DFT results

- aluminum nitride (AlN), +2.4% (11-20) biaxial strain: DFT (PBEsol) ε⊥ (normal to the (11-20) plane) -1.327 %
- tin cadmium zinc oxide (Sn₂CdZnO₄) [P4/mmm]: optB88-vdW theoretical energy gap 0.00 eV
- TaNbAl₄ intermetallic [P2]: DFT (PBEsol) density 6.483 g cm⁻³, ⟨dNN⟩ 2.739 angstrom, lattice constant a 4.949 angstrom, unit cell dimension b 8.768 angstrom, c lattice constant 6.911 angstrom, conventional-cell β 101.9 °
- B2 TiRu [Pm-3m], +3.6% biaxial strain in the (111) plane: DFT (PBEsol) average volume per atom 14.7 Å³/atom [measured: unstrained TiRu (Pm-3m): volume = 14.47 Å³/atom (diffraction)]
- lanthanum indium tin silicide (La₄InSnSi₄) [P4/m], at 6 gigapascals: DFT (PBEsol) electronic DOS in a window of about ±0.2 eV centered on the Fermi energy 0.449 states/eV per atom
- manganese nickel oxide (MnNi₃O₄) [P2/m], +2% (001) biaxial strain: DFT (PBEsol) lattice constant a 3.034 angstrom, unit cell dimension b 5.989 angstrom, c lattice constant 4.091 angstrom, density 6.591 g cm⁻³, ⟨dNN⟩ 2.046 angstrom, shortest center-to-vertex distance in the O coordination polyhedron 2.046 angstrom
- O₈SiSn₃ [Cmmm], at 5 gigapascals: DFT (PBE) average volume per atom 11.0 Å³/atom
- CoPdPt2Ge2Si2 [I4mm]: DFT (PBE) electronic DOS in a window of about ±0.2 eV centered on the Fermi energy 0.210 states/eV per atom